- BaSeBr (space group Immm), on the lattice of BaSBr: PBEsol VRH shear modulus G 6.19 GPa, Young's modulus E in the Hill approximation 17.28 GPa, polycrystalline Poisson's ratio ν (Hill average) 0.396, polycrystalline longitudinal sound velocity 2.740 km s⁻¹, vt (polycrystal) 1.137 km s⁻¹
- F10 Hf1 In2 Zr1 (space group Cm): LMBJ theoretical E_gap 3.23 eV
- In1 Ni3 (space group I4/mmm): PET-OMat-S (machine-learned potential) single-crystal elastic constant C44 80.41 GPa, polycrystalline Poisson's ratio ν (Hill average) 0.349, polycrystalline longitudinal sound velocity 4.928 km s⁻¹, vt (polycrystal) 2.376 km s⁻¹, Debye characteristic temperature from elastic data 338.4 K [experiment: In1 Ni3 (P63/mmc): Debye temperature = 297 K (single crystal, calorimetric, low-temperature specific heat)]
- C16H6Cl2N4 (space group P21/c): rVV10 (remark: without LO-TO splitting) highest optical phonon frequency at Γ 3117 cm⁻¹
- Co1 Ir1 Pd2 Sc4 (space group R-3m): vdW-DF2 average DOS within approximately ±0.2 eV of the Fermi level 0.576 states/eV per atom
- YAB (YAl3B4O12) (space group R32): HSE06 electron effective mass m* 2.15 mₑ
- HgCd3Zn4Te8 (space group R3m), +3.6% shear strain between [0001] and [1-100]: MACE-MPA-0 (machine-learned potential) elastic strain energy 1.779 meV per atom, shear stress 0.480 GPa
- Mn2P (space group P63/mmc): RPA@r²SCAN formation energy from the elements -0.19 eV per atom
- Al1 Co2 Zr1 (space group P4/mmm), P4/mmm order with 67% unlike pairs: PBEsol+DMFT largest persistent d-electron local moment in the paramagnet 0.286 Bohr magnetons, max. d-shell μ_inst 1.414 Bohr magnetons, quasiparticle mass enhancement 1.536
- C10H4Cl5NO2S (space group P-1): BEEF-vdW theoretical E_gap 2.20 eV
- HfMn3Ga8 (space group P3m1), at 3 GPa: r2SCAN average DOS within approximately ±0.4 eV of the Fermi level 0.385 states/eV per atom, DOS spin polarization near EF -8.60 %, maximum local spin moment 3.900 Bohr magnetons
- Sc2RuPt (space group Fm-3m): r2SCAN average DOS within approximately ±0.2 eV of the Fermi level 0.261 states/eV per atom, Fermi-surface average of vF 5.579 10⁵ m/s